1. Ga2AsBi (I-42d): r2SCAN volume 27.0 Å³ per atom
2. GaAl₅As₃Sb₃ (No. 156), germanium incorporated on the arsenic sublattice (Ge_As) (next to 1 Al and 3 Ga), on 1 of 12 sublattice sites: PBEsol theoretical widest gap near the Fermi level 0.294 eV, theoretical gap between filled and empty levels 0.000 eV
3. Sc₂Rh₄ZnSn (No. 166): optPBE-vdW (remark: doubtful: it includes the strain energy of another functional's geometry) formation energy -0.84 eV per atom
4. CuSiO₃ (copper metasilicate) (No. 11): HSE06 (remark: not the ground state) theoretical gap between filled and empty levels 3.787 eV, largest spin moment on one atom 0.752 μB
5. HfNiSi₂ (No. 129), silver incorporated on the nickel sublattice (Ag_Ni), on 1 of 8 sublattice sites: PBEsol density of states within about 0.4 eV of the Fermi level 0.581 states/eV per atom
6. ordered Sr₀.₂Ca₀.₈O (No. 12): HSE06 lattice constant a 11.43 Å, lattice constant b 3.442 Å, lattice constant c 8.453 Å
7. Y₂Zr₂N₃ (No. 12): GAM (remark: doubtful: it includes the strain energy of another functional's geometry) formation energy -0.93 eV per atom
8. RbAgGaF6 (C2): PBEsol density of states within about 0.2 eV of the Fermi level 0.625 states/eV per atom, shear modulus (Hill average) 11.36 GPa, Young's modulus (Hill average) 30.19 GPa, Poisson's ratio (Hill average) 0.329, longitudinal speed of sound in a polycrystal 3.367 km/s, transverse speed of sound in a polycrystal 1.700 km/s
9. CsMgInAs2 (C2/m), neutral As vacancy (3-fold site), 30-atom cell: r2SCAN mean outward shift of the defect site's first shell of neighbours -0.094 Å, largest shift of a host atom 0.187 Å
10. Ba₂HfS₄ (No. 11), phosphorus incorporated on the sulfur sublattice (P_S) (site 1 of 3), on 1 of 16 sublattice sites: r2SCAN theoretical widest gap near the Fermi level 1.652 eV, theoretical gap between filled and empty levels 0.710 eV
11. KMnCl₃ (potassium manganese chloride) (No. 140), sulfur incorporated on the chlorine sublattice (S_Cl) (2-fold site), on 1 of 24 sublattice sites: mBEEF (remark: doubtful: it includes the strain energy of another functional's geometry) substitution energy 2.91 eV
12. AuAlSe₂ (No. 122): PET-OMAD-S (machine-learned potential) formation energy -0.42 eV per atom
13. Ti₄Co₂Al₅ (No. 10): r2SCAN volume 15.2 Å³ per atom
14. YCuS₂ (No. 19), (001)-oriented surface, film thickness 6.2 Å: r2SCAN+D3(BJ)-ATM ionization energy 5.62 eV
15. SrAuAs (No. 194), sulfur incorporated on the arsenic sublattice (S_As), on 1 of 8 sublattice sites: HSE06 (remark: doubtful: it includes the strain energy of another functional's geometry) substitution energy 0.15 eV
16. Sr₂CaPd₄Sb₃ (No. 115): HSE06 density of states within about 0.4 eV of the Fermi level 0.350 states/eV per atom
17. Mg₂Cd₃STe₄ (No. 8), (010)-oriented surface, film thickness 9.0 Å: HSE06 electron affinity 3.44 eV
18. IrCo4Al5 (P4/mmm): MACE-MPA-0 (machine-learned potential) formation energy -0.67 eV per atom
19. Fe₂SnBiO₆ (No. 146), ruthenium incorporated on the iron sublattice (Ru_Fe) (3-fold site), on 1 of 8 sublattice sites: PBEsol (remark: not the ground state) substitution energy 0.91 eV
20. HfCo2Al (Fm-3m), neutral Hf vacancy, 32-atom cell, from the pure elements: r2SCAN+rVV10 formation energy 5.41 eV
21. Hf5ZrN4O6 (Cm), neutral Hf vacancy (site 4 of 5), 32-atom cell, from the pure elements: r2SCAN (remark: doubtful) formation energy 14.00 eV
22. Ca4Mg (P-421c), (001) surface, 11.5 Å film: r2SCAN (remark: doubtful: the k-mesh, or the interpolation on it, may be too coarse) work function 2.80 eV
23. CoPS (cobalt phosphosulfide) (No. 31), neutral sulfur-on-phosphorus antisite (S_P), relative to the pure elements, supercell of 24 atoms: r2SCAN+rVV10 formation energy 0.68 eV
24. Ge (germanium) (No. 96): PET-OMat-S (machine-learned potential) volume 21.7 Å³ per atom; vs measured: volume = 20.45 Å³/atom (diffraction)
25. Ga₅AlP₃As₃ (No. 156), neutral vacant arsenic site (Va_As) (site 2 of 3), 36 atoms/cell: r2SCAN (remark: doubtful) net spin moment of the cell 1 μB, largest spin moment on one atom 0.119 μB
26. MgPb₃S₃Se (No. 1), neutral vacant lead site (Va_Pb) (site 1 of 3), 32 atoms/cell: PBEsol theoretical widest gap near the Fermi level 0.857 eV, theoretical gap between filled and empty levels 0.000 eV
27. CsCl-type LaTl (No. 221): LDA density of states within about 0.2 eV of the Fermi level 0.960 states/eV per atom, mean Fermi velocity 2.762 10⁵ m/s
28. PdNiPtSi₂ (No. 26): mBEEF volume 12.9 Å³ per atom
29. Fr₂AgInCl₆ (No. 225), neutral vacant chlorine site (Va_Cl), relative to the pure elements, supercell of 40 atoms: r2SCAN formation energy 2.95 eV
30. ScHfAg (No. 62), (110)-oriented surface, film thickness 8.5 Å: HSE06 work function 3.37 eV
31. CaMg₂Pt₉ (No. 166), neutral vacant magnesium site (Va_Mg), 36 atoms/cell: HISS density of states within about 0.4 eV of the Fermi level 0.433 states/eV per atom
32. SrBeAsH (No. 129), neutral arsenic-on-beryllium antisite (As_Be), relative to the pure elements, supercell of 32 atoms: PET-OMat-S (machine-learned potential) formation energy 2.83 eV